Q: What does DFT-r2SCAN give for SrPdIn (P6̄2m, hexagonal)?
A: The lowest Γ-point phonon frequency excluding acoustic modes (imaginary reported as negative) is 58.23 cm⁻¹.

Q: What does DFT-HSE06 give for YSc₂GaN₄ (P1, triclinic) (Cm order with 54% unlike pairs)?
A: The calculated band gap is 1.7 eV.

Task: estimate the r2SCAN+D3(BJ) result for ordered WSe₁.₂₅Te₀.₇₅ (Cm, monoclinic) (+3.6% uniaxial strain along [010], other dimensions held).
Answer: electron effective mass 0.47 mₑ

Task: estimate the DFT-HSE06 result for chalcopyrite ZnSnAs₂ (I4̄2d, tetragonal) (-0.75% biaxial strain in the (001) plane).
Answer: cell length a 5.835 Å, unit-cell edge length c 11.87 Å, ρ 5.489 g cm⁻³, mean nearest-neighbour distance 2.509 Å, shortest As–X distance (X in the first shell) 2.475 Å and maximum distance from As to its first-shell neighbors 2.611 Å
When unstrained ZnSnAs2 (I-42d) is measured, a = 5.851, c = 11.703 Å (experimental value quoted from earlier work). When unstrained ZnSnAs2 (chalcopyrite, I-42d) is measured, the density is 5.53 g/cm³ (pycnometric).

Task: estimate the DFT-PBEsol result for ZrFeCoIn (F4̄3m, cubic).
Answer: V/N 15 A^3/atom

Task: estimate the DFT-PBEsol result for FeCu₃C₆N₆ (P3̄1m, trigonal) (-1% biaxial strain in the (11-20) plane).
Answer: density of electronic states g(E) within roughly 0.4 eV on either side of the Fermi level 0.490 states/eV per atom, spin polarization near the Fermi level -33.79 % and largest on-site spin moment 0.510 μB

Task: estimate the TASK result for MgCdPb₂O₄ (Pmm2, orthorhombic) (on the lattice of MgCdSn2O4).
Answer: lowest photon energy hν with α ≥ 10 μm⁻¹ 2.387 eV, optical reflectance for 589 nm light 20.75 %, RI at 589 nm 2.673, extinction coefficient k at 589 nm 0.033, RI at 193 nm 2.005 and extinction coefficient k at 193 nm 1.254

Q: What does DFT-r2SCAN give for RbPrSe₂ (R3̄m, rhombohedral) (at 0.5 GPa)?
A: The net spin moment is 0.5 μ_B/atom.

Q: What does MACE-MPA-0 (machine-learned potential) give for TiNbNi₂Cu (Ama2, orthorhombic)?
A: The enthalpy of formation is -0.2 eV atom⁻¹.

Task: estimate the DFT-HSE06 result for ordered Zn₀.₅Hg₀.₅Te (P2₁/m, monoclinic).
Answer: calculated lowest direct band-gap energy E_dir 1.238 eV

Q: What does DFT-r2SCAN give for InGa₂Se₄ (P4̄2m, tetragonal) (+2.4% biaxial strain in the (100) plane)?
A: The density of electronic states g(E) within roughly 0.2 eV on either side of the Fermi level is 0.319 states/eV per atom.

Q: What does DFT-r2SCAN give for MoIr (Pmma) (on the lattice of NbIr)?
A: The density of electronic states g(E) within roughly 0.4 eV on either side of the Fermi level is 0.669 states/eV per atom.

Q: What does DFT-r2SCAN give for Cu3TaS3Te (R3m) (+2% uniaxial strain along [1-100])?
A: The electron effective mass is 1.13 mₑ.

Task: estimate the MACE-MPA-0 (machine-learned potential) result for Cd₃GeO (Pm3̄m, cubic).
Answer: bulk modulus K 93 GPa

Task: estimate the DFT-r2SCAN result for RhAl₅ (P3̄m1, trigonal).
Answer: V/N 15 A^3/atom

Q: What does DFT-HSE06 give for wolframite-type InVO₄ (+2% biaxial strain in the (100) plane)?
A: The calculated band gap is 2.9 eV.

Task: estimate the HLE17 result for PbSrAsSbO₆ (F4̄3m, cubic) (remark: doubtful).
Answer: hole effective mass m_h* harmonically averaged over directions 0.731 mₑ

Q: What does LDA+U give for NiC2N2SeS (Cm) (spins up-up-down) (remark: doubtful)?
A: The energy relative to the FM-initialized state is 4.184 meV per Ni atom.

Task: estimate the DFT-r2SCAN result for TiNiCu₄Al₂ (Pmmm, orthorhombic).
Answer: maximum distance from Cu to its first-shell neighbors 2.781 Å

Task: estimate the DFT-PBEsol result for MnAgCuAl (F4̄3m, cubic).
Answer: lowest Γ-point phonon frequency excluding acoustic modes (imaginary reported as negative) 130.9 cm⁻¹

Q: What does DFT-PBEsol give for BaNi₂Ga₅ (Immm, orthorhombic)?
A: The V/N is 18 A^3/atom.

Q: What does evGW0@r2SCAN give for Al₃PAs₂ (I4̄m2, tetragonal)?
A: The calculated lowest direct band-gap energy E_dir is 2.674 eV.

Q: What does r2SCAN+rVV10 give for RhSeBr (P3m1, trigonal) (remark: doubtful)?
A: The hole effective mass m_h* harmonically averaged over directions is 1.232 mₑ.

Task: estimate the DFT-PBEsol result for Sr₂Ir₂GeSi (P4mm, tetragonal).
Answer: enthalpy of formation -0.7 eV atom⁻¹